Calculated properties

Ca₄Bi₆O₁₃ (space group Amm2), P = 5 GPa by DFT (r2SCAN) (remark: without LO-TO splitting) => highest Γ-point phonon frequency 693 cm^-1
Fr₂RhF₅ (space group P4/mmm), -2% (001) biaxial strain by DFT-PBEsol (remark: without LO-TO splitting) => highest Γ-point phonon frequency 506 cm^-1
BaAgBi (space group P6₃/mmc) by PET-OMAD-S (machine-learned potential) (remark: without LO-TO splitting) => highest Γ-point phonon frequency 129 cm^-1
ScCuS₂ (space group R3̄m) by hybrid DFT (HSE06) (remark: without LO-TO splitting) => highest Γ-point phonon frequency 428 cm^-1
MgY₃N (space group Pm3̄m), +3% (001) biaxial strain, out-of-plane dimension fixed by DFT-PBEsol (remark: without LO-TO splitting) => highest Γ-point phonon frequency 341 cm^-1
HgSe (space group P3221), -1.5% uniaxial strain along [1-100] by hybrid DFT (HSE06) (remark: without LO-TO splitting) => highest Γ-point phonon frequency 238 cm^-1; vs experimental value: unstrained HgSe (F-43m): highest zone-centre phonon 132 cm⁻¹ (far-infrared reflectivity)
LaAuZn2Ga (space group I-4m2) by DFT-PBEsol (remark: without LO-TO splitting) => highest Γ-point phonon frequency 223 cm^-1
Ta₅Rh (space group P4/mmm) by DFT-PBEsol (remark: without LO-TO splitting) => highest Γ-point phonon frequency 187 cm^-1
K₃H₂Br (space group P3̄m1) by SevenNet-0 (machine-learned potential) (remark: without LO-TO splitting) => highest Γ-point phonon frequency 604 cm^-1
Mg2Zn3S4Te (space group R3m) by hybrid DFT (HSE06) (remark: without LO-TO splitting) => highest Γ-point phonon frequency 399 cm^-1
L12 TaRh₃, under uniaxial strain of -2.4% in the [110] direction by PET-OMAD-S (machine-learned potential) (remark: without LO-TO splitting) => highest Γ-point phonon frequency 254 cm^-1
Ca5VO6 (space group C2/m), +2% uniaxial strain along [010], other dimensions held by MACE-MPA-0 (machine-learned potential) (remark: not the ground state; without LO-TO splitting) => highest Γ-point phonon frequency 425 cm^-1